DFT results

According to SCAN, CrV (Imma) (remark: doubtful: it includes the strain energy of another functional's geometry) has a formation energy of -0.09 eV atom⁻¹.

At the GGA-PBEsol level, SnSi2 (Pmna) (under uniaxial strain of +3% in the [010] direction) shows a density of states within about 0.4 eV of the Fermi energy of 0.226 states/eV per atom, an elastic strain energy of 4.155 meV per atom and a stress along the uniaxial loading direction (positive for tension) of 0.745 GPa.

At the GGA-PBEsol level, AlGa4Fe (I4/mcm) shows a mean atomic volume of 15.2 A^3/atom.

According to vdW-DF, Pt4TaS7Se3 (P3m1) (remark: doubtful: it includes the strain energy of another functional's geometry) has a formation energy of -0.43 eV atom⁻¹.

At the PET-OMat-S (machine-learned potential) level, GaMnVC (P-6m2) shows an isotropic shear modulus μ (Hill approximation) of 104.7 GPa, a Hill Young's modulus EH of 256.3 GPa, an elastic modulus C11 of 289.3 GPa, an elastic modulus C12 of 76.36 GPa, an elastic modulus C13 of 99.90 GPa and an elastic modulus C33 of 260.7 GPa.

At the HSE06 level, ordered AlP0.4As0.6 (I-4m2) (under an applied pressure of 1 GPa) shows an onset of the high-absorption region (α ≥ 10/μm) of 3.966 eV, an optical reflectivity at a wavelength of 589 nm of 23.72 %, a refractive index at 589 nm of 2.899, an absorption index k at 589 nm of 0.000, a refractive index at 193 nm of 2.102 and an absorption index k at 193 nm of 2.938.

According to PET-OMat-S (machine-learned potential), BiIn2Te (P4/mmm) has a mean atomic volume of 31.5 A^3/atom.

At the GGA-PBEsol level, Hf4CN2 (P-1) shows a mean atomic volume of 13.3 A^3/atom.

According to GGA-PBEsol, Fe5Ga2Pb (I4/mmm) has a net magnetization of 1.21 Bohr magnetons per atom.

At the PET-MAD-S 1.6 (machine-learned potential) level, AlCuTi2 (Pmmm) shows a mean atomic volume of 14.9 A^3/atom.

According to r2SCAN+rVV10, Co2Pt2CuRu2 (Pm) (remark: doubtful: it includes the strain energy of another functional's geometry) has a formation energy of 0.15 eV atom⁻¹.

At the LDA level, FeMgLiO3 (Imm2) (remark: doubtful: it includes the strain energy of another functional's geometry) shows a formation energy of -2.29 eV atom⁻¹.

At the TASK level, scandium phosphate (ScPO4) (P6222) shows an electron band mass of 4.13 m0.

According to MS1, Zn3Pt2Ce (P6/mmm) has a density of states within about 0.2 eV of the Fermi energy of 1.013 states/eV per atom, a spin polarization around the Fermi energy of 59.24 % and a largest on-site spin moment of 0.718 μ_B.

According to GW (G₀W₀@PBE), CrW2Se4Te2 (P3m1) ((0001) in-plane biaxial strain of +1.5%) has a calculated minimum vertical band gap of 0.751 eV.

According to GGA-PBEsol, BiIn3Ni2 (Fmm2) has a density of states within about 0.2 eV of the Fermi energy of 0.494 states/eV per atom.

At the DSH level, carbon disulfide (CS2) (Cmce) shows a calculated VBM–CBM gap of 5.98 eV.

According to GGA-PBEsol, ZrPbP2O8 (C2/m) has a mean atomic volume of 14.2 A^3/atom.

At the r²SCAN level, Sr2Mg2SiGa (P21/m) shows a mean atomic volume of 26.8 A^3/atom.

At the r²SCAN level, Cu3Co (Pm-3m) shows a formation energy of 0.13 eV atom⁻¹.

According to GGA-PBEsol, Fe4WTi5 (P4/mmm) (under an applied pressure of 4 GPa) has a density of states within about 0.2 eV of the Fermi energy of 0.463 states/eV per atom, an isotropic shear modulus μ (Hill approximation) of 87.08 GPa, a Hill Young's modulus EH of 231.1 GPa, an elastic modulus C11 of 370.2 GPa, an elastic modulus C12 of 153.4 GPa and an elastic modulus C13 of 153.2 GPa.

Experiment gives LiTaO3 (R3c) a volume of 10.57 Å³/atom (293 K, diffraction). At the HSE06 level, lithium tantalate (LiTaO3) (Cmmm) shows a mean atomic volume of 12.8 A^3/atom.

According to r²SCAN, Si4CSn3 (Pmm2) ((001) in-plane biaxial strain of -2%) has a mean atomic volume of 21.4 A^3/atom.

At the r²SCAN level, RuPd3Ir2Si3 (Cm) shows a formation energy of -0.51 eV atom⁻¹.

According to r²SCAN, ordered CaGe2Se1.5S1.5 (P2/m) has a hole conductivity effective mass (directional harmonic mean) of 0.202 m0.

At the HISS level, Ni3CoV4Si4 (Pmm2) (under an applied pressure of 8 GPa) shows a calculated VBM–CBM gap of 0.00 eV.

At the HSEsol level, CdGa2Ni6 (C2/m) shows a calculated VBM–CBM gap of 0.00 eV.

At the GGA-PBEsol level, ordered SnS0.25Te0.75 (R3m) (same cell size and shape as Ge4STe3) shows a calculated VBM–CBM gap of 0.00 eV.

According to HSE06+D3, C4Cl3CoO4Si (R3) (under uniaxial strain of +1.5% in the [11-20] direction) has a lattice constant c of 8.969 Å, a mass per unit volume of 1.945 g/cm3, an average nearest-neighbor distance ⟨dNN⟩ of 1.469 Å, a distance from oxygen to the closest atom in its first coordination shell of 1.135 Å, a maximum first-shell O–neighbour separation r_max of 1.142 Å and a mean lateral strain ε_lat of -0.554 %.

In experiments on MnB (Pnma), the saturation moment per atom is 0.96 μB (0 K). According to SOGGA, FeB-type MnB (Pnma) (spins up-up-down-down) has a net magnetization of 0.00 Bohr magnetons per atom.

At the r²SCAN level, Ga4Al3NAs6 (R3m) shows a mean atomic volume of 21.0 A^3/atom.

At the GGA-PBEsol level, AuLuO2 (R-3m) shows a mean atomic volume of 15.4 A^3/atom.